Computed values

Mo₃O₈Zn₂ (P6₃mc) | optB86b-vdW | volume 11.1 Å³/atom; vs expt.: volume 10.94 Å³/atom (diffraction)
chalcopyrite GeP₂Zn (I4̄2d), r2SCAN-optimized structure | G₀W₀@r2SCAN, plus r2SCAN's shift by spin-orbit coupling | computed band gap 1.98 eV; vs expt.: band gap 2.2 eV
orthorhombic Br₃CsPb | r2SCAN | isotropic shear modulus 7.09 GPa | isotropic Young's modulus 18.9 GPa | isotropic Poisson's ratio 0.334 | elastic constant C11 29.5 GPa | elastic constant C12 11.9 GPa | elastic constant C13 18.0 GPa; vs expt.: Young's modulus 15.8 GPa
rutile SnO2 (P42/mnm) | HSEsol | energy of formation -1.78 eV/atom; vs expt.: formation enthalpy -138.8 kcal/mol (rutile)
Cs₂Se₈Sn₃Zn (P2₁2₁2₁) | r2SCAN0 | energy of formation -0.87 eV/atom
tetragonal O₃PbTi (P4mm) | r2SCAN | lattice constant a 3.842 Å | lattice constant c 4.486 Å; vs expt.: a = 3.901, c = 4.15 Å (300 K, synchrotron powder XRD)
AsGa | BLYP | energy of formation -0.36 eV/atom; vs expt.: formation enthalpy -71 kJ/mol (298 K)
beryllonite (BeNaO₄P) | B3LYP | computed band gap 7.76 eV
rock-salt FNa (Fm3̄m) | r2SCAN+rVV10 | lattice constant a 4.571 Å; vs expt.: a = 4.614 Å (halite type)
Pb₃Y₅ (P6₃/mcm) | r2SCAN | lattice constant a 9.032 Å | lattice constant c 6.662 Å
perovskite F₃MnRb | RPBE (remark: of the electrons alone, at long wavelengths) | refractive index 1.58 | birefringence 0.000; vs expt.: refractive index 1.459
W | r2SCAN+rVV10 | longitudinal speed of sound 5.33 km/s | transverse speed of sound 2.93 km/s | Debye temperature 388 K; vs expt.: longitudinal speed of sound 5180 m/s (298 K, annealed), transverse speed of sound 2.89 km/s (polycrystal, 295 K), Debye temperature 383 K (calorimetric, limit T to 0 K)
rock-salt LaS (Fm-3m) | revTPSS (remark: without LO-TO splitting) | top optical phonon 266 cm-1
rock-salt BaS | PBE | isotropic shear modulus 24.4 GPa | isotropic Young's modulus 61.3 GPa | isotropic Poisson's ratio 0.255 | elastic constant C11 89.9 GPa | elastic constant C12 17.7 GPa | elastic constant C13 17.7 GPa
Rh (Fm-3m) | r2SCAN | elastic constant C33 447 GPa | elastic constant C44 196 GPa | elastic constant C66 196 GPa; vs expt.: C44 184.1 GPa (single crystal, 300 K)
Re2O7 (P212121) | HSEsol | energy of formation -1.46 eV/atom; vs expt.: formation enthalpy -1240 kJ/mol
epsilon-FeSi (P213) | OFR2 (remark: without LO-TO splitting) | top optical phonon 483 cm-1; vs expt.: highest zone-centre phonon 454 cm⁻¹ (cubic B20, single crystal, 4 K, far-infrared reflectivity)
Fe₅O₁₂Tb₃ garnet | AM05 (remark: 4f moments left out) | spin moment of Fe 3.44 μB
γ-CuI (F-43m) | revPBE (remark: of the electrons alone, at long wavelengths) | refractive index 2.47 | birefringence 0.000; vs expt.: refractive index 2.346 (marshite, at 589 nm, natural crystal)
BCo (Pnma) | BLYP | energy of formation -0.24 eV/atom
dioptase (CuSiO₃·H₂O) | PBEsol, at 300 K with vibrations, on the crystal relaxed again in that | volume 10.0 Å³/atom; vs expt.: volume 9.34 Å³/atom (diffraction)
As₂CuO₄ (P4₂/mbc) | vdW-DF2 | lattice constant a 9.015 Å | lattice constant c 5.812 Å; vs expt.: a = 8.55 Å (trippkeite)
β-pyrochlore CsO₆Os₂ | RPBE | lattice constant a 10.325 Å; vs expt.: a = 10.149 Å (β-pyrochlore)
Fe₂Ge₃ (P4̄c2) | revPBE | net moment 0.00 μB/atom